DFT results

Compound  Symmetry  Method  Cell volume per atom [Å³/atom]  expt.
Mo₆CoCu  Pm3̄, no. 200  MACE-MPA-0 (machine-learned potential)  14.9  -
ordered MgS₀.₂₅Te₀.₇₅  Cm, no. 8  DFT (r2SCAN)  30.6  -
AlN (aluminium nitride)  F4̄3m, no. 216  AM05  10.5  AlN (P63mc): volume 10.43 Å³/atom (diffraction)
ordered Ta₀.₂₅Nb₀.₇₅Se₂  R3̄m, no. 166  r2SCAN+D3(BJ)  22.4  -